Calculated properties

Crystal  Symmetry  System  Method  Result  expt.
orthorhombic CsEuCl3 (cesium europium chloride)  Pnma, no. 62  -  DFT (PBE)  theoretical Eg^dir 0.88 eV  CsEuCl3 (P4/mbm): optical gap 2.91 eV (powder, diffuse reflectance)
RuO(SO4)  C2/c  -  r2SCAN meta-GGA  maximum magnetic moment on an individual atom 0.61 μB; μ_0M_s 0.00 T; ferromagnetic stabilization energy relative to the lowest competing magnetic order -78 meV per magnetic atom  -
orthorhombic CdSbS2Cl  Pnma, no. 62  -  r²SCAN+rVV10  E_form -0.77 eV per atom  -
tetragonal Y2Ca2Sb2O  I4/mmm, no. 139  -  r²SCAN+rVV10  modulus of rigidity (G) 41 GPa; E 103 GPa  -
orthorhombic BiTaO4 (bismuth tantalate)  Cmc2_1, no. 36  -  r²SCANh  total magnetic moment per atom 0.00 μB per atom  -
rhombohedral MnNiO3  R3c, no. 161  transition: Curie  r²SCAN+U fit to orders  MFA Curie temperature from a fit to different magnetic orderings 258 K; θCW (fit to energies of magnetic configurations) -12 K; width of the magnon spectrum from mapping the energies of magnetic orders onto a spin model 86 meV; spin-wave stiffness D from energy mapping 301 meV Å²  -
AgB5S8  P-42m  -  r2SCAN meta-GGA  atomic volume 15.2 Å³ per atom  -
triclinic Fe4Sb3S5  P1, no. 1  -  DFT (PBE)  E_form -0.34 eV per atom  -
LaPtAs  P-6m2  -  r²SCAN+rVV10  mass density 10.16 g/cm^3; energy relative to the most stable decomposition products 8 meV atom⁻¹; cohesive energy (E_coh) 5.93 eV per atom; total DOS at the Fermi energy 0.34 per eV per atom  -
monoclinic Sb2SeS2  P2_1, no. 4  -  r²SCAN+rVV10  theoretical Eg^dir 1.52 eV  Sb2SeS2 (alloy, Pnma): band gap 1.42 eV (film, optical transmission)
layered perovskite Nb2LaLiO7  I-4m2, no. 119  -  r2SCAN meta-GGA  atomic volume 13.5 Å³ per atom  -
tetragonal Cu3Cs4F8  I4/mmm, no. 139  -  DFT (PBE)  E_form -2.07 eV per atom  -
trigonal GeSb3AsTe4  P3m1, no. 156  substrate: InAs(111)  r²SCAN+rVV10  in-plane strain for the best simple epitaxial match to (111)-oriented InAs 2 %; in-plane strain for the best match to the InAs(111) substrate without symmetry breaking 2 %; misfit strain ε on the InAs(111) substrate (optimal simple match with symmetry preserved) 2 %; minimum matching area on InAs(111) within 2% lattice mismatch 192 Å²  -
CsSrF3  Pm-3m  -  DFT (PBE)  mass density 4.10 g/cm^3; energy relative to the most stable decomposition products 2 meV atom⁻¹; cohesive energy (E_coh) 4.57 eV per atom  -
monoclinic LiS·H2O  C2/m, no. 12  -  r2SCAN meta-GGA  mass density 1.27 g/cm^3; cohesive energy (E_coh) 3.44 eV per atom  -
NaMnSi2O6  C2/c  -  r²SCAN+U  E_form -2.73 eV per atom  -
monoclinic Ba2KIO6  P2_1/c, no. 14  -  DFT (PBE)  atomic volume 17.1 Å³ per atom  -
cubic ThRb2Br6  Fm-3m, no. 225  -  r²SCAN+rVV10  mass density 4.43 g/cm^3; energy relative to the most stable decomposition products 13 meV atom⁻¹; cohesive energy (E_coh) 3.89 eV per atom  -
orthorhombic WNbC2  Pnma, no. 62  -  r2SCAN meta-GGA  total magnetic moment per atom 0.00 μB per atom  -
monoclinic OsC2O2I3  Cm, no. 8  -  r²SCAN+rVV10  crystal lattice energy 178.2 kJ mol⁻¹  -
orthorhombic RhMnO4  Cmmm, no. 65  -  r2SCAN meta-GGA  maximum magnetic moment on an individual atom 2.44 μB; μ_0M_s 0.42 T; modulus of the electron spin polarization P(EF) 67 %; ferromagnetic stabilization energy relative to the lowest competing magnetic order 12 meV per magnetic atom  -
tetragonal Pt3CeSi  P4mm, no. 99  -  r2SCAN meta-GGA  mass density 13.64 g/cm^3; cohesive energy (E_coh) 6.29 eV per atom; total DOS at the Fermi energy 0.851 per eV per atom  -
orthorhombic Fe2BiCsO5  Pmc2_1, no. 26  -  r²SCAN+U  mass density 6.32 g/cm^3; energy relative to the most stable decomposition products 46 meV atom⁻¹  -
orthorhombic TlKI2  Amm2, no. 38  -  r²SCAN+rVV10  E_form -1.19 eV per atom  -
cubic W2HgCl6  Fm-3m, no. 225  -  r²SCAN+rVV10  maximum magnetic moment on an individual atom 1.62 μB; μ_0M_s 0.00 T; ferromagnetic stabilization energy relative to the lowest competing magnetic order -366 meV per magnetic atom  -
ZrNbP  Pnma  -  r2SCAN meta-GGA  compression modulus 180 GPa  -
orthorhombic GdO(OH) (gadolinium oxyhydroxide)  Pmn2_1, no. 31  compare: structure  DFT (PBEsol)  PBEsol equilibrium volume 11.11 Å³ per atom; E_f (PBEsol) -2.635 eV per atom; maximum local magnetic moment (PBEsol) 6.79 μB  -
tetragonal Ca4SbPO  I4mm, no. 107  -  AFQMC on cohesion (against r²SCAN+rVV10)  AFQMC correction to the cohesive energy -0.34 eV per atom  -
cubic Au3Y  Pm-3m, no. 221  -  DFT (PBE)  atomic volume 20.7 Å³ per atom  -
monoclinic Zr2SrBa2O7  C2/m, no. 12  -  r2SCAN meta-GGA  mass density 5.80 g/cm^3; cohesive energy (E_coh) 6.56 eV per atom  -
tetragonal Au5LaO8  I-4, no. 82  -  r2SCAN meta-GGA  compression modulus 117 GPa  -
cubic Ni2Li3Si3  Pn-3m, no. 224  -  DFT (PBE)  E_form -0.36 eV per atom  -